First-principles data

HSE06 gives ordered MnTe0.75S0.25 in Cmcm, orthorhombic a calculated band gap of 1.5 eV.
r²SCAN gives Co2Ga2Zn in C2/m, monoclinic a net magnetic moment of 0.0 μB/atom.
r²SCAN gives MnO2 in R-3m, rhombohedral a density of 4.40 g/cm³, an energy above competing phases of 71 meV/atom and a cohesive energy of 4.91 eV/atom. Measurements on MnO2 (phase not stated) find a cohesive energy of 1299.1 kJ/mol (298 K). Measurements on MnO2 (rutile, P42/mnm) find a density of 5.026 g/cm³.
r2SCAN+U predicts that B2MnO6V in P-1, triclinic has a largest atomic moment of 4.25 μB, a magnetisation of 0.00 T and a lead of parallel spins over the best other order of -3 meV per magnetic atom.
HSEsol gives CaP in P-62m a volume of 23 Å³/atom.
r2SCAN+rVV10 predicts that AsBiCsK in P2_12_12_1, orthorhombic has a shear modulus of 8 GPa and a Young's modulus of 19 GPa.
r²SCAN predicts that Br4Li4MnO in P3m1, trigonal has a formation energy of -1.7 eV/atom.
r2SCAN+U gives Fe2F5 in C2/c a largest atomic moment of 4.05 μB, a magnetisation of 0.00 T and a lead of parallel spins over the best other order of -73 meV per magnetic atom.
r²SCAN gives GeRhZr in Pnma, orthorhombic a bulk modulus of 178 GPa.
r²SCAN predicts that Re3Sn2Ta10W5 in R-3m, rhombohedral has a shear modulus of 111 GPa and a Young's modulus of 288 GPa.
GGA-PBE gives CuNaO in I4/mmm, tetragonal a volume of 16 Å³/atom. In experiments on CuNaO (I4/mmm), the volume is 15.27 Å³/atom (diffraction).
r2SCAN+U predicts that Ac2CrO6Y in P2_1/c, monoclinic has a volume of 14 Å³/atom.
r2SCAN+rVV10 gives ordered Cs0.4Li0.6I in C2/m, monoclinic a density of 4.04 g/cm³, an energy above competing phases of 0 meV/atom and a cohesive energy of 2.91 eV/atom.
HSE06 gives NiO(OH) in Cmc21 a largest atomic moment of 0.87 μB, a magnetisation of 0.00 T and a lead of parallel spins over the best other order of -3 meV per magnetic atom.
HSE06 predicts that Li2ZrTeO6 in R3 has a calculated least direct gap of 5.21 eV.
r²SCAN gives GaIrSe in Pmn2_1, orthorhombic a net magnetic moment of 0.0 μB/atom.